DFT results

[DFT (r2SCAN)] K2Ti2O5 (space group C2/m, #12): frequency of the highest optical mode at q = 0 neglecting LO–TO splitting = 907 cm^-1, Raman shift of the strongest line from 120 to 400 cm⁻¹ = 284 cm^-1, scattering efficiency S of the strongest band at Raman shifts from 120 to 400 cm⁻¹ = 147.5 10⁻⁹ per cm and steradian, differential Raman cross-section per unit volume summed over all non-LO lines between 120 and 400 cm⁻¹ = 389.2 10⁻⁹ per cm and steradian, integrated intensity of the strongest Raman peak between 120 and 400 cm⁻¹ relative to the whole spectrum = 17 %
[r2SCAN+rVV10] TlPb2S2Br (space group C2/m) (remark: without LO-TO splitting): highest-frequency Γ mode without LO–TO splitting = 243 cm^-1
[hybrid DFT (HSE06)] CuZn2AlS4 (space group I-4, #82): volume = 19.3 Å^3/atom
[DFT-PBEsol] Th2Ir6B3 (space group Pmm2, #25): heat of formation = -0.68 eV atom⁻¹
[DFT (r2SCAN)] Ba3Tm2UO9 (space group C2/c, #15): volume = 16.0 Å^3/atom
[hybrid DFT (HSE06)] AcZn3N3 (space group P63/m): magnetic moment per atom = 0.00 μB/atom
[hybrid DFT (HSE06)] SrPmAlO4 (space group I4mm, #107) (remark: 4f levels left out): theoretical direct band gap = 5.14 eV
[phonons alone in PBEsol, at 300 K] hexagonal Ni3N: 300 K mean free path of conduction electrons = 6.4 nm
[DFT (r2SCAN)] Sc2MgGaC (space group P4/mmm, #123): bandwidth of hyperbolic dispersion = 0.00 eV, C* = 6, L* = 70, redness (a*) = 6, CIE b* = -2, minimum ħω_p over polarizations = 4.07 eV
[DD-r2SCANH with spin-orbit coupling] La2ThO4Te (space group P4/mmm): theoretical band gap = 3.12 eV
[DFT (r2SCAN)] LuZnPO (space group P4/nmm, #129): volume = 15.7 Å^3/atom
[DFT (r2SCAN)] ScNbC2 (space group R-3m): ρph(300 K) along the best-conducting direction (r2SCAN) = 25.02 μΩ-cm, resistivity anisotropy ρ_max/ρ_min (r2SCAN) = 1.02, r2SCAN electron-phonon resistivity at 77 K in the Ziman approximation = 2.27 μΩ-cm, phonon-limited temperature coefficient of resistivity α (300 K) = 0.46 % per K, τ_Drude (300 K, r2SCAN) = 16.4 fs, ħω_p (r²SCAN) = 3.44 eV
[r2SCAN+rVV10] 2H-MoSe2: heat of formation = -0.75 eV atom⁻¹ [lab value: formation enthalpy = -234.2 kJ/mol (powder, 298.15 K, fluorine-combustion calorimetry)]
[hybrid DFT (HSE06)] LiSCN (space group R3m, #160): high-frequency dielectric constant = 3.00, lowest zone-centre optical mode frequency = -113 cm^-1, maximum zone-center phonon frequency with LO-TO splitting = 2196 cm^-1
[hybrid DFT (HSE06)] InSn2F5 (space group P-1, #2): theoretical direct band gap = 3.61 eV
[PBEsol, at 300 K with vibrations] LiCu2Zn2Ga (space group P-3m1, #164): finite-temperature volume V at 300 K (DFT-PBEsol, vibrations included) = 12.90 Å^3/atom
[DFT (r2SCAN)] RbInH3 (space group Pm-3m, #221): calculated density = 4.27 g/cm3, E_coh = 2.07 eV atom⁻¹, DOS(EF) = 0.125 per eV per atom
[rev-vdW-DF2] CaSi2H4I2 (space group P3m1): theoretical band gap = 1.69 eV
[r2SCAN, of the electrons alone, at long wavelengths] ZrBr4 (space group I4/mmm, #139): birefringence = 0.016, refractive index = 2.189
[DFT (r2SCAN)] NaBa4Al3N6 (space group Im-3m): theoretical direct band gap = 1.26 eV
[r2SCAN with independent particles and G0W0's gap, where absorption reaches 1 per μm] Hg3TiMoO2F8 (space group Pc, #7), gap: G0W0, wavelength: 589, thickness: 500 (remark: by direct transitions alone, 0.04 eV above the indirect gap): photon energy at which the absorption coefficient reaches 1 μm⁻¹ = 4.74 eV
[DFT (r2SCAN)] ScTcB2 (space group Pnma, #62): magnetic moment per atom = 0.00 μB/atom
[hybrid DFT (HSE06)] Mg2GeO4 (space group Pnma, #62): theoretical direct band gap = 5.51 eV [lab value: Mg2GeO4 (spinel, Fd-3m): optical gap = 5.1 eV (film, spectroscopic ellipsometry)]
[r2SCAN+D4] NbSeBr (space group R3m): volume = 22.7 Å^3/atom